Calculated properties

Formula	Space group	System	Functional	Remark	Result	experiment
Cu4NbTi	F-43m	+3% biaxial strain in the (001) plane	MS2	-	calculated bandgap energy 0.00 eV	-
RuGdC4	Pbam	-	PBE+U	-	highest spin magnetic moment among all atomic sites 6.880 μ_B	-
Ge3Si3N8	Pm	-	GGA-PBE	-	CBM effective mass 0.36 m_0	-
GaIn3P4	Cm	-	HSE06 hybrid DFT	-	calculated bandgap energy 1.54 eV	In0.75Ga0.25P (P63mc): band gap 1.6 eV (nanostructure, 10 K, photoluminescence assigned to band-to-band emission)
Ge2ZrHfO6	P4/mmm	-	GGA-PBEsol	-	calculated bandgap energy 1.38 eV	-
geikielite (magnesium titanate)	-	-	r2SCAN meta-GGA	-	V/N 10.2 Å3/atom	volume 10.26 Å³/atom (diffraction)
Sn2SSe3	-	sheet	SCAN	doubtful	EA 5.46 eV	-
Ag	I4/mmm	-	PET-OMat-S (machine-learned potential)	doubtful: the cell is unstable against strain in DFT	stiffness matrix element C11 81.09 GPa; stiffness matrix element C12 95.11 GPa; stiffness matrix element C13 86.08 GPa; stiffness matrix element C33 98.37 GPa; stiffness matrix element C44 46.10 GPa	-
ZnNiMn2	P4/mmm	+2% uniaxial strain along [100]	GGA-PBE	-	calculated bandgap energy 0.00 eV	-
rock-salt yttrium monosulfide	-	on the lattice of ErS	revPBE	-	calculated bandgap energy 0.00 eV	unstrained YS (Fm-3m): band gap 0 eV (a metal, no gap)
Al4YN5	I4/mmm	-	DFT-LDA	doubtful: it includes the strain energy of another functional's geometry	E_form -1.47 eV/atom	-
CdAs	P63/mmc	-	GGA-PBE	-	volumetric mass density 6.713 g/cm^3; mean nearest-neighbor separation 2.861 angstrom; a-axis lattice constant 4.205 angstrom; lattice parameter c 6.051 angstrom; minimum nearest-neighbour distance for Cd 2.861 angstrom	CdAs (orthorhombic, Pbca): density 6.63 g/cm³